First-principles data

| crystal | symmetry | theory | result | measured |
|---|---|---|---|---|
| Au₂SrBa₄S₈ | I4/mmm, tetragonal | PBEsol | bulk elastic modulus 50 GPa | - |
| RuTeF | P3m1, trigonal | rVV10 | bulk elastic modulus 53 GPa | - |
| ZnNb | P4/mmm, tetragonal | PET-MAD-S 1.6 (machine-learned potential) | single-crystal elastic constant C11 217.1 GPa; single-crystal elastic constant C12 79.19 GPa; single-crystal elastic constant C13 129.3 GPa; single-crystal elastic constant C33 205.1 GPa; single-crystal elastic constant C44 123.5 GPa | - |
| germanium dioxide | P3̄m1, trigonal | r2SCAN+D3(BJ) | volume per atom 11 Å3/atom | GeO2 (P42/mnm): volume = 9.23 Å³/atom (diffraction) |